Calculated properties

Formula, Space group, Case, Theory, Atomic volume [Å³ per atom], experimental value
Ge3Si5, Amm2, (100) in-plane biaxial strain of -1%, PBE, 21.3, -
Mo2S3Se, Pmm2, -, rev-vdW-DF2, 18.9, -
WMoNi5Ir, Amm2, -, PBEsol, 12.1, -
In5GaTe2Se4, P3m1, (0001) in-plane biaxial strain of +3.6%, PBE+D3(BJ), 31.5, -
MoVSn2Se8, P2/m, -, rev-vdW-DF2, 23.3, -
Au3Ag2Cu2Al2, P3m1, at 3 GPa, PBEsol, 14.9, -
Zn3HgSTe3, Pmm2, -, PET-OMat-S (machine-learned potential), 28.8, -
SnGeHf2O8, Cmm2, at a pressure of 2 GPa, PBE, 11.9, -
ScHfSi, P63/mmc, -, PBEsol, 18.0, -
NiCo3Si8, Cmmm, -0.8% biaxial strain in the (010) plane, PBE, 12.8, -
AlB7N8, Cmm2, -, PET-OMat-S+D3(BJ) (machine-learned potential), 9.3, -
RbKNb2O6, P4/mmm, uniaxially strained by -0.8% along [001], r²SCAN, 12.9, -
Ta5C3Si2, C2/m, at a pressure of 3 GPa, r²SCAN, 13.0, -
CdGeTeSe, P-6m2, -, vdW-DF-C09, 34.1, -
B2 LiAu, -, -, PBEsol, 14.5, -
Co2Ni2ZnSn11, P2/m, -, PBE, 22.3, -
wurtzite GaN, P63mc, +1.5% uniaxial strain along [11-20], PBEsol, 11.5, unstrained GaN (P63mc): volume = 11.52 Å³/atom (diffraction)
TiNbN2, C2/m, +0.75% uniaxial strain along [010], rSCAN, 10.3, -
AgPtCrF6, P31c, -, PBE+U, 14.0, -
NbMoCSi, P3m1, "P3m1 ordering, 14% unlike pairs", AM05, 12.9, -
Pb3F5I, Cmc21, at a pressure of 4.5 GPa, PBEsol, 18.1, -
L12 Ni3Fe, Pm-3m, -4.5% biaxial strain in the (001) plane, MEAM (force field), 10.7, unstrained Ni3Fe (Pm-3m): volume = 11.14 Å³/atom (diffraction)
Rb2PtC2, P-3m1, -, PET-MAD-S 1.6 (machine-learned potential), 25.8, volume = 26.08 Å³/atom (diffraction)
24R-SiC, -, (0001) in-plane biaxial strain of +2%, GFN1-xTB (tight binding), 11.7, "unstrained SiC (24-layer polytype, R3m): volume = 10.37 Å³/atom (diffraction)"
PtPd3Ge4, Pm, -, PBE, 16.9, -
Mg4SnSiO8, F-43m, -2.4% biaxial strain in the (001) plane, SevenNet-0 (machine-learned potential), 10.5, -
anatase (TiO2), -, (110) in-plane biaxial strain of +0.5%, PBEsol, 11.4, "unstrained TiO2 (I41/amd): volume = 11.35 Å³/atom (298 K, diffraction)"
Cu, Fm-3m, -, PBE+D3, 11.3, volume = 11.81 Å³/atom (diffraction)
NiFe, R-3m, -, PBE, 11.3, NiFe (P4/mmm): volume = 11.49 Å³/atom (diffraction)
Pb5STe4, I4/mmm, at 1.5 GPa, PBE, 32.7, -
Cd5S2Se2Te, R3m, -, PBE, 29.6, -
SnGe5Si10, P1, uniaxially strained by -3.6% along [010], GFN1-xTB (tight binding), 22.8, -